Calculated properties

Crystal & Symmetry & System & Theory & Remark & Result & experiment \\
\hline
Hg$_{12}$Zn$_6$MoO$_{17}$ (mercury zinc molybdenum oxide) & Cm, No. 8 & - & r²SCAN & - & formation energy from the elements -0.8 eV/atom & - \\
PrErO$_3$ (praseodymium erbium oxide) & Pnma, No. 62 & - & HSE06 & 4f levels left out & calculated minimum direct energy gap 6.31 eV; calculated E$_g$ (with SOC) 6.27 eV & - \\
Sr$_{4}$YBi$_{2}$AlO$_{12}$ & P2$_{1}$/c & - & r2SCAN+rVV10 & - & calculated band gap 2.2 eV & - \\
Ca$_2$Fe$_{10}$O$_{17}$ (calcium iron oxide) & P321, No. 150 & (10-13) facet & r2SCAN+U & may be polar & E$_{surf}$ 1.2 J/m^2 & - \\
chalcopyrite AgInTe$_2$ & - & - & r2SCAN+rVV10 & - & K$_0$ 45 GPa & bulk modulus 29.6 GPa (chalcopyrite) \\
NaHf$_2$Ta$_4$Bi$_2$ intermetallic & Pmmm, No. 47 & (001) facet & r²SCAN & on (001), nearest to Bi and Hf & r2SCAN activation energy for H$_2$ dissociation from the gas phase 0.72 eV; energy of the H$_2$ dissociation transition state with the r2SCAN functional 0.72 eV & - \\
Ba$_8$Y$_4$Cu$_{12}$O$_{25}$ (barium yttrium copper oxide) & Pmmm, No. 47 & - & r²SCAN & - & calculated density 6.20 g/cm3; E$_{compound}$ − E$_{competing}$ phases 2 meV atom⁻¹; cohesive energy of the solid 5.18 eV/atom; N(E$_F$) 0.19 per eV per atom & - \\
AgBa$_4$Cu$_3$F$_4$S$_4$ (118) surface & P4/nmm, No. 129 & - & r²SCAN & - & E$_{surf}$ 0.6 J/m^2 & - \\
RbZr4N5 & R-3m & - & r2SCAN+rVV10 & - & magnetic moment per atom 0.0 μ_B/atom & - \\
Cr2Pt2N & P63/mmc & - & PBEsol & - & magnetic moment per atom 0.0 μ_B/atom & - \\
NaCa$_3$Mn$_6$O$_{16}$ (sodium calcium manganese oxide) & Cm, No. 8 & neutral missing O atom, O-rich & r²SCAN & - & defect formation enthalpy ΔH$_f$ 1.2 eV & - \\
BiFO$_2$Zn (001) surface & P4mm, No. 99 & - & r2SCAN+rVV10 & - & E$_{surf}$ 0.8 J/m^2 & - \\
Al$_2$SeTe$_2$ & Cc, No. 9 & - & HSE06 & - & calculated band gap 2.2 eV & - \\
NbSe$_2$ (niobium selenide) & P6$_3$/mmc, No. 194 & - & r2SCAN+rVV10 & - & mean atomic volume 22 Å³/atom & NbSe2 (P-6m2): volume 21.56 Å³/atom (diffraction) \\
kagome CoSn & - & - & r²SCAN & - & magnetic moment per atom 0.0 μ_B/atom & - \\
ordered Hg$_{0.75}$Cd$_{0.25}$O & C2, No. 5 & - & r2SCAN+rVV10 & - & G-modulus 20 GPa; Young's modulus 53 GPa & - \\
AgCu$_3$Ti$_4$O$_{12}$ (silver copper titanium oxide) & Im-3, No. 204 & - & r²SCAN & - & mean atomic volume 10 Å³/atom & - \\
Fe$_2$Co$_2$NiAl$_5$ intermetallic & R3m, No. 160 & - & r²SCAN & - & calculated density 5.51 g/cm3; E$_{compound}$ − E$_{competing}$ phases 70 meV atom⁻¹; cohesive energy of the solid 4.53 eV/atom; N(E$_F$) 0.43 per eV per atom & - \\
Ba$_7$LaMnNb$_{15}$O$_{48}$ & P1, No. 1 & - & r²SCAN & - & formation energy from the elements -3.1 eV/atom & - \\
CaYAlO$_4$ (calcium yttrium aluminum oxide) & Cmcm, No. 63 & - & r²SCAN & - & calculated density 4.67 g/cm3; E$_{compound}$ − E$_{competing}$ phases 27 meV atom⁻¹; cohesive energy of the solid 6.51 eV/atom & - \\
In$_2$N$_7$P$_3$ & Cmc2$_1$, No. 36 & - & r²SCAN & - & formation energy from the elements -0.2 eV/atom & - \\
B$_2$Ba$_2$CaN$_4$ (100) surface & C2/m, No. 12 & - & r2SCAN+rVV10 & - & E$_{surf}$ 1.2 J/m^2 & - \\
FePd5 & Cmmm & - & r²SCAN & - & K$_0$ 185 GPa & - \\
C$_{18}$Hf$_4$NaS$_8$ & P3m1, No. 156 & - & r2SCAN+rVV10 & - & mean atomic volume 16 Å³/atom & - \\